| Crystal | Space group | Case | Functional | Remark | Result | measured |
|---|---|---|---|---|---|---|
| C14 Laves phase ThMn2 | P6_3/mmc | - | r²SCAN with spin–orbit coupling | - | magnetic anisotropy constant 2.70 MJ/m³; magnetic anisotropy energy 0.52 meV per magnetic atom | - |
| TlCuThSe3 | Cmcm | Se vacancy, site 8f at 0 0.37 0.57 | DD-RSH-CAM | - | transition level above valence band (+2/+1) 1.28 eV; transition level below conduction band (+2/+1) 1.06 eV; transition level above valence band (+1/0) 1.58 eV; transition level below conduction band (+1/0) 0.77 eV; transition level above valence band (0/-2) 2.21 eV; transition level below conduction band (0/-2) 0.13 eV | - |
| InxAl1−xP (x = 0.4375)/AlxGa1−xAs (x = 0.8125) heterojunction grown on GaAs(001) | - | - | HSE06 with spin–orbit coupling | - | electron barrier from the first layer into the second 0.070 eV | - |
| berthierite (FeSb2S4) | - | - | DFT-r2SCAN | - | mean phonon frequency (Fe) 137 cm-1; mean phonon frequency (Sb) 110 cm-1; mean phonon frequency (S) 219 cm-1 | - |
| BaFeSi4O10 | P21212 | at 300 K | r²SCAN+U | - | frequency below which heat is carried (50%) 107 cm-1 | - |
| half-Heusler CaAuBi | - | - | r²SCAN+rVV10 | - | states at Fermi level with spin-orbit coupling 0.09 per eV per atom | - |
| Ag3Au3In | P6_3/m | 197Au Mössbauer spectrum | DFT-r2SCAN | - | quadrupole splitting (Au) 0.20 mm/s | - |
| non-crystalline In40O60 | - | silver at an interstitial site | DFT-HSE06 | this method missed its lab check; a learned potential made the glass; often inside a band | standard deviation over sites of the vertical level above valence band (charge +2 to +3) 0.14 eV; standard deviation over sites of the vertical level above valence band (charge +2 to +1) 0.21 eV; standard deviation over sites of the vertical level above valence band (charge +1 to +2) 0.23 eV | - |
| Hf2CuAu3 | P4mm | - | DFT-r2SCAN | - | volume 17.6 Å³ per atom | - |
| Sc2Pd9Au | P4/mmm | - | DFT-r2SCAN | - | field gradient Vzz (Au) 1.59 ×10²¹ V/m²; field gradient's asymmetry (Au) 0.00 | - |
| PuSb | P4/mmm | - | r²SCAN+rVV10 | - | magnetisation 1.25 T; spin polarisation at Fermi level 89 % | PuSb (Fm-3m): saturation moment per atom 0.34 μB (single crystal, 5 K, SQUID magnetization) |
| Pnma Ni2Si(101) on Pnma MgB4(100) | - | - | r²SCAN+rVV10 | - | interface dipole 1.53 eV | - |
| Ba2GeO4 | P2_1/c | antimony atom occupying a germanium lattice site, in the growth environment that most promotes this defect | r²SCAN with HSE06 band edges | - | formation energy with Fermi level in mid gap 0.80 eV | - |
| CaMg2(PO4)2 | P-3 | absolute temperature 600 K | DFT-r2SCAN | - | frequency below which heat is carried (50%) 82 cm-1 | - |
| Rb3In3RhO8 | R-3m | - | r²SCAN shifted to the HSE06 gap | - | refractive index at 589 nm (across c) 2.12; refractive index at 589 nm (along c) 1.85 | - |
| Cu2InBSe4 | I-4 | indium-on-copper antisite, 2c site (0, 0.5, 0.25) | DFT-HSE06 | - | transition level above valence band (+2/+1) 1.00 eV; transition level below conduction band (+2/+1) 0.72 eV; transition level above valence band (+1/0) 1.00 eV; transition level below conduction band (+1/0) 0.71 eV | - |